DFT results

Within r²SCAN+D3(BJ), C$_4$H$_6$Cl$_{10}$Ge$_4$ (space group P-1) is found to have a theoretical lowest direct band-gap energy E$_{dir}$ of 4.428 eV.
Within SOGGA11, CdZnSSe (space group P2/m) is found to have a theoretical E$_g$ of 0.00 eV. In the lab, Cd0.5Zn0.5S0.5Se0.5 (wurtzite, P63mc) shows a band gap of 2.45 eV (film, 300 K, optical transmission).
Au$_2$SiSTe$_2$ (space group I4mm) was studied in PET-OMat-S (machine-learned potential), where its V/N equals 23.4 Å³ per atom.
Within SevenNet-l3i5 (machine-learned potential), Zr3NbIn2C2 (space group P3m1) is found to have a frequency of the lowest Γ-point optical mode (negative values denote imaginary frequencies) of 49.50 cm⁻¹.
Ba$_4$PTe$_2$Br (space group I4/mmm) was studied in r²SCAN+D3(BJ), where its theoretical lowest direct band-gap energy E$_{dir}$ equals 1.257 eV.
Within r2SCAN, Au2SnBi (space group R-3m) is found to have a density ρ of 12.37 g/cm³, an avg. NN distance r$_{NN}$ of 2.861 Å, a length of lattice vector a of 4.112 Å, a length of lattice vector c of 19.84 Å and a minimum Au–neighbor distance d$_{min}$ of 2.827 Å.
IrAg$_7$ (space group Fm-3m) was studied in r2SCAN, where its length of lattice vector a equals 8.127 Å, its density ρ equals 11.72 g/cm³, its avg. NN distance r$_{NN}$ equals 2.873 Å, its shortest center-to-vertex distance in the Ir coordination polyhedron equals 2.873 Å and its longest Ir–X distance (X = first-shell neighbor) equals 2.873 Å.
Within PBEsol, TiPd$_3$ (space group I4/mmm) (at the lattice parameters of VPd$_3$) is found to have an electronic density of states near the Fermi level (within about 0.2 eV) of 0.529 states/eV per atom and an avg. Fermi velocity v$_F$ of 3.539 10⁵ m/s.
Ca$_3$Ag$_2$Sn$_2$P$_4$ (space group P-3m1) was studied in HSE06, where its theoretical E$_g$ equals 0.00 eV.
Within r2SCAN, MoCuAl$_2$ (space group P4/mmm) is found to have a V/N of 13.9 Å³ per atom.
Na$_2$Ba$_2$UO$_2$S$_4$ (space group P-1) (uniaxial strain ε = +1.2% along [001]) was studied in r2SCAN, where its hole effective mass m$_h$* harmonically averaged over directions equals 1.708 m₀.
rhombohedral LaAlO3 (space group R-3c) (+2.4% shear strain between [1-100] and [11-20]) was studied in PBEsol+D3(BJ) (remark: doubtful), where its hole effective mass m$_h$* harmonically averaged over directions equals 1.458 m₀.
Within SevenNet-l3i5 (machine-learned potential), Ga4Al2N5P (space group Cm) (at 6 GPa) is found to have a V/N of 12.1 Å³ per atom.
LiMgLa$_2$Co$_2$Si$_4$ (space group C222) was studied in PBEsol, where its formation energy from the elements equals -0.51 eV/atom.
Within r2SCAN, LaYMnRh$_2$ (space group Pmmm) is found to have a V/N of 21.4 Å³ per atom.
Within optPBE-vdW, Mg$_4$La$_4$BiP$_3$O$_2$ (space group Amm2) is found to have a formation energy from the elements of -1.52 eV/atom.
Within LDA, Sr$_2$ScAgO$_6$ (space group Fm-3m) is found to have a theoretical lowest direct band-gap energy E$_{dir}$ of 0.514 eV.
Within PET-OMAD-S+D3(BJ) (machine-learned potential), CF4 (space group C2/c) (at 8 GPa) is found to have a frequency of the lowest Γ-point optical mode (negative values denote imaginary frequencies) of 88.42 cm⁻¹.
Within MS-PBEl, CrMoP$_8$ (space group C2) is found to have a theoretical E$_g$ of 0.00 eV.
Within MS0, Re$_2$SiGe (space group P2$_1$) is found to have an electronic density of states near the Fermi level (within about 0.2 eV) of 0.677 states/eV per atom.
GaAl$_2$N$_3$ (space group P3m1) was studied in GLLB-SC, where its theoretical lowest direct band-gap energy E$_{dir}$ equals 4.814 eV. Measurements on GaAl2N3 (alloy, P63mc) find a band gap of 4.87 eV (film, optical transmittance and reflectance).
Within PBEsol, BaAl$_2$Ga$_2$O$_7$ (space group P6$_3$/m) (under 4.5 GPa pressure) is found to have a hole effective mass m$_h$* harmonically averaged over directions of 2.157 m₀.
GdAuOSe (space group P4/nmm) was studied in PBEsol+U, where its max. atomic spin moment m$_s$ equals 6.853 Bohr magnetons.
Within r2SCAN, RhCo2Ir2Al5 (space group P4/mmm) (on the lattice of RhCo2Ni2Al5) is found to have a c$_{13}$ of 199.8 GPa, a c$_{33}$ of 402.1 GPa, a c$_{44}$ of 173.0 GPa, a max. atomic spin moment m$_s$ of 0.564 Bohr magnetons, a Hill-averaged Poisson ratio of 0.269 and a polycrystalline longitudinal elastic wave velocity v$_l$ of 6.827 km s⁻¹.
BiY$_2$FeO$_6$ (space group R3) was studied in PBEsol (remark: not the ground state; without LO-TO splitting), where its highest optical phonon frequency at Γ equals 568 cm⁻¹.
K$_2$SI$_3$Br$_3$ (space group Fmm2) ((001) in-plane biaxial strain of +2.4%, no out-of-plane cell relaxation) was studied in HSE06, where its m$_e$* equals 0.34 m₀.
Within PET-OMat-S (machine-learned potential), cubic monocalcium silicate perovskite (space group Pm-3m) (uniaxial strain ε = -4.5% along [001]) is found to have a V/N of 9.2 Å³ per atom. As measured, unstrained CaSiO3 (P-1) has a volume of 13.23 Å³/atom (diffraction).
Within PBEsol, LaNiCd (space group P-62m) (at the lattice parameters of LaNiIn) is found to have an electronic density of states near the Fermi level (within about 0.2 eV) of 0.722 states/eV per atom.
SnGe (space group Amm2) was studied in PBEsol, where its electronic density of states near the Fermi level (within about 0.2 eV) equals 0.385 states/eV per atom.
MgCd$_2$Zn$_2$O$_5$ (space group P1) was studied in PBEsol (remark: doubtful: it relaxed to a cell whose proportions differ from the given one's by over 8%), where its m$_e$* equals 0.12 m₀.
Within HSE06, Co$_6$Sn$_5$Al (space group Cmmm) (ferromagnetic order) (remark: doubtful: it relaxed to a cell whose proportions differ from the given one's by over 8%) is found to have a theoretical E$_g$ of 0.00 eV.
Within r2SCAN, Ca$_3$La$_6$BC$_2$Pb$_3$ (space group C2/m) is found to have a V/N of 28.2 Å³ per atom.